First-principles data

rhombohedral Mg3Zr2 (R-3m, no. 166) by r²SCAN => lowest optical phonon frequency at Γ (imaginary shown as negative) 64.70 cm^-1
NiCu2Sn (Amm2) by PBEsol+DMFT => calculated band-gap energy 0.00 eV
zinc-blende GaAs (F-43m) by DFT-LDA => cell volume per atom 22.5 Å³/atom; vs measured: volume = 22.59 Å³/atom (diffraction)
rhombohedral RaPtBr6 (R-3m, no. 166) by SCAN => reciprocal of the direction-averaged inverse hole effective mass 1.327 m_0
trigonal RbCdInBr6 (P312, no. 149) by r2SCAN+D3(BJ)-ATM => lowest optical phonon frequency at Γ (imaginary shown as negative) 34.21 cm^-1, relative permittivity ε_r (electronic contribution, averaged over directions) 3.092, static refractive index n(0) averaged over directions 1.758, extraordinary minus ordinary refractive index -0.136
Ba2Cu (I4/mmm) by GGA-PBEsol => lowest optical phonon frequency at Γ (imaginary shown as negative) 53.77 cm^-1
rhombohedral Au3AgZn4 (R-3m, no. 166) by PET-OMat-S (machine-learned potential) => lowest optical phonon frequency at Γ (imaginary shown as negative) 31.76 cm^-1
orthorhombic Sc6LiCd2Ga3 (Immm, no. 71) by r2SCAN+rVV10 (remark: doubtful: it includes the strain energy of another functional's geometry) => alloy formation enthalpy from the Fm-3m parent compounds Sc2CdGa and Sc2LiGa -9.873 meV per atom
hexagonal TaWS4 (P-6m2, no. 187) by BEEF-vdW => ΔH_f -0.95 eV atom⁻¹
In5P4Sb (Cm) by GGA-PBEsol => lowest optical phonon frequency at Γ (imaginary shown as negative) 39.79 cm^-1
tetragonal AuGeP2 (I-42d, no. 122) by r²SCAN => calculated band-gap energy 0.00 eV
La2TiO5 (Cmcm) by r²SCAN => calculated band-gap energy 3.46 eV
Mg2ScWS6 (R3) by HISS (remark: doubtful: the run may have ended in a false, metastable or unconverged electronic or spin state) => DOS near E_F (about ±0.4 eV) 0.336 states/eV per atom
Cs2Ga2As2O (C2/m), +4.5% shear strain between [100] and [010] by GGA-PBEsol => elastic strain energy 3.851 meV per atom, shearing stress 1.058 GPa
cubic SnPtGe (F-43m, no. 216) by AM05 => elastic constant C44 17.18 GPa, ν_H 0.418, isotropic aggregate V_P 3.713 km/s, v_t (polycrystal) 1.390 km/s, Θ_D (elastic) 172.5 K
In3SbS2 (Immm), at 0.5 GPa by SevenNet-0 (machine-learned potential) (remark: doubtful: it relaxed to a cell whose proportions differ from the given one's by over 8%) => lowest optical phonon frequency at Γ (imaginary shown as negative) -85.97 cm^-1
tetragonal MgPt2In (I4/mmm, no. 139) by DFT-LDA => ΔH_f -0.71 eV atom⁻¹
monoclinic NbP2 (C2/m, no. 12) by HSE => ΔH_f -0.83 eV atom⁻¹
hexagonal AuCuGa2O4 (P-6m2, no. 187), at 4 GPa by WC => calculated lowest direct bandgap 1.492 eV
hexagonal Nb6As5P (P-62m, no. 189) by MACE-MPA-0 (machine-learned potential) => ΔH_f -0.73 eV atom⁻¹
KYRuH6 (F-43m) by N12 (remark: doubtful) => reciprocal of the direction-averaged inverse hole effective mass 5.629 m_0
B2 RhAl (Pm-3m) by PBEsol+DMFT => largest local d moment surviving at long times in the paramagnet 0.036 Bohr magnetons, largest unscreened (instantaneous) d-shell local moment 1.120 Bohr magnetons, quasiparticle mass enhancement factor m*/m_b 1.068
GdIr3Pt2 (P6/mmm) by HSE => calculated band-gap energy 0.00 eV
trigonal Ga3AlN2P2 (P3m1, no. 156) by r²SCAN => cell volume per atom 15.5 Å³/atom